First-principles data

Q: What does PET-MAD-S 1.6 (machine-learned potential) give for K₂Na₂PBr [P4mm]?
A: The elastic stiffness c44 is 7.19 GPa, the Hill-averaged Poisson ratio is 0.277, the polycrystalline longitudinal elastic wave velocity v_l is 3.638 km/s, the polycrystalline transverse sound velocity is 2.020 km/s and the Debye temperature Θ_D from the average sound velocity is 213.7 K.

Task: estimate the PET-OMAD-S+D3(BJ) (machine-learned potential) result for In₅P₄As [I4̄].
Answer: elastic stiffness c44 41.49 GPa

Task: estimate the PET-MAD-S 1.6+D3(BJ) (machine-learned potential) result for wurtzite MgTe [P6₃mc].
Answer: elastic stiffness c44 10.55 GPa, Hill-averaged Poisson ratio 0.345, polycrystalline longitudinal elastic wave velocity v_l 3.712 km/s, polycrystalline transverse sound velocity 1.805 km/s and Debye temperature Θ_D from the average sound velocity 187.9 K

Q: What does PET-OMat-S (machine-learned potential) give for RuBiFe2O6 [R3] (remark: not the ground state)?
A: The elastic stiffness c44 is 34.60 GPa.

Task: estimate the GFN1-xTB (tight binding) result for Sn₄Ge₇Si [P3m1].
Answer: elastic stiffness c44 14.71 GPa

Task: estimate the SevenNet-l3i5 (machine-learned potential) result for InGaSb2 [P3m1].
Answer: elastic stiffness c44 12.14 GPa, Hill-averaged Poisson ratio 0.315, empirical-model Hv 2.184 GPa, polycrystalline longitudinal elastic wave velocity v_l 3.170 km/s, polycrystalline transverse sound velocity 1.648 km/s and Debye temperature Θ_D from the average sound velocity 170.5 K

Q: What does MACE-MPA-0 (machine-learned potential) give for Ga₂AlAsSb₂ [P3m1]?
A: The elastic stiffness c44 is 22.71 GPa, the Hill-averaged Poisson ratio is 0.286, the empirical-model Hv is 4.021 GPa, the polycrystalline longitudinal elastic wave velocity v_l is 4.263 km/s, the polycrystalline transverse sound velocity is 2.334 km/s and the Debye temperature Θ_D from the average sound velocity is 256.8 K.

Task: estimate the PET-OMat-S (machine-learned potential) result for hafnium zirconium molybdenum nitride (Hf₂ZrMoN₄) [P3m1].
Answer: elastic stiffness c44 112.2 GPa, Hill-averaged Poisson ratio 0.286, polycrystalline longitudinal elastic wave velocity v_l 6.157 km/s, polycrystalline transverse sound velocity 3.372 km/s and Debye temperature Θ_D from the average sound velocity 492.0 K

Task: estimate the MACE-MPA-0 (machine-learned potential) result for HgSiNP [P3m1].
Answer: elastic stiffness c44 22.49 GPa, Hill-averaged Poisson ratio 0.370, polycrystalline longitudinal elastic wave velocity v_l 4.561 km/s, polycrystalline transverse sound velocity 2.070 km/s and Debye temperature Θ_D from the average sound velocity 266.0 K

Task: estimate the r²SCAN result for the Mo-Rh compound MoRh₃ [Pm3̄m].
Answer: elastic stiffness c44 189.7 GPa, Hill-averaged Poisson ratio 0.269, polycrystalline longitudinal elastic wave velocity v_l 6.510 km/s, polycrystalline transverse sound velocity 3.658 km/s and Debye temperature Θ_D from the average sound velocity 502.3 K

Q: What does PET-MAD-S 1.6 (machine-learned potential) give for geikielite (MgTiO₃)?
A: The elastic stiffness c44 is 83.54 GPa, the Hill-averaged Poisson ratio is 0.268, the polycrystalline longitudinal elastic wave velocity v_l is 8.608 km/s, the polycrystalline transverse sound velocity is 4.848 km/s and the Debye temperature Θ_D from the average sound velocity is 739.8 K.
When MgTiO3 (R-3) is measured, the longitudinal speed of sound is 8.38 km/s (ilmenite structure, polycrystal), the transverse speed of sound is 4.49 km/s (ilmenite structure, polycrystal) and the Debye temperature is 687 K (from elastic constants, from the density and sound velocities measured by Liebermann).

Q: What does PET-OMat-S (machine-learned potential) give for Hf5NbCN5 [P3m1]?
A: The elastic stiffness c44 is 175.4 GPa, the Hill-averaged Poisson ratio is 0.261, the polycrystalline longitudinal elastic wave velocity v_l is 5.958 km/s, the polycrystalline transverse sound velocity is 3.390 km/s and the Debye temperature Θ_D from the average sound velocity is 494.0 K.

Task: estimate the CHGNet 0.3.0 (machine-learned potential) result for 4H-Si.
Answer: elastic stiffness c44 41.53 GPa, Hill-averaged Poisson ratio 0.254, empirical-model Hv 6.650 GPa, polycrystalline longitudinal elastic wave velocity v_l 7.630 km/s, polycrystalline transverse sound velocity 4.383 km/s and Debye temperature Θ_D from the average sound velocity 530.9 K
Experimentally, Si (Fd-3m) has a Poisson's ratio of 0.23 (substrate), a longitudinal speed of sound of 9.04 km/s, a transverse speed of sound of 5.34 km/s and a Debye temperature of 630 K (approximate, rounded value). Experimentally, Si (cubic, Fd-3m) has a Knoop hardness of 11.28 GPa (298 K).

Q: What does PBE+D3(BJ) give for Pb2HgS2Te [P3m1]?
A: The elastic stiffness c44 is 13.25 GPa, the Hill-averaged Poisson ratio is 0.378, the polycrystalline longitudinal elastic wave velocity v_l is 2.213 km/s, the polycrystalline transverse sound velocity is 0.980 km/s and the Debye temperature Θ_D from the average sound velocity is 105.8 K.

Q: What does MACE-MPA-0 (machine-learned potential) give for HgMgS2 [P3m1]?
A: The elastic stiffness c44 is 11.64 GPa.

Task: estimate the PET-OMat-S (machine-learned potential) result for NbRuN₂Br₂ [P6̄m2] (remark: doubtful: it relaxed to a cell whose proportions differ from the given one's by over 8%).
Answer: elastic stiffness c44 4.33 GPa